Measurements on ThTi2O6 (C2/m) find a volume of 12.84 Å³/atom (diffraction). With r2SCAN, we obtain for trigonal thorium titanate (P-31m, trigonal) an atomic volume of 12.6 Å³/atom.
In experiments on RbNaS (P4/nmm), the volume is 27.78 Å³/atom (diffraction). Calculations on RbNaS (P4/nmm) with r2SCAN yield an atomic volume of 27.8 Å³/atom.
With rev-vdW-DF2, we obtain for rhombohedral Sn3Te4 (R-3m, rhombohedral) a calculated energy band gap of 0.00 eV.
With r2SCAN, we obtain for a (101)-oriented surface of orthorhombic FeCo2B (Pnma, orthorhombic) a workfunction of 4.34 eV.
Calculations on triclinic C4H2O3Cl2 (P-1, triclinic) with r²SCAN+rVV10 yield a density ρ of 1.98 g/cm³, a formation energy with respect to competing phases of 232 meV per atom and an atomisation energy per atom of 4.81 eV/atom.
Calculations on HfNbO4 (I41md) with r2SCAN yield a rigidity modulus of 86 GPa and a Young's modulus (Y) of 229 GPa.
Calculations on tetragonal SrCuSeF (P4/nmm, tetragonal) with r2SCAN yield a rigidity modulus of 29 GPa and a Young's modulus (Y) of 75 GPa.
With G0W0@r²SCAN (with r²SCAN's spin-orbit coupling added), we obtain for tetragonal Ag2BeSnS4 (I-42m, tetragonal) a calculated G0W0+SOC direct–fundamental gap difference of 0.00 eV.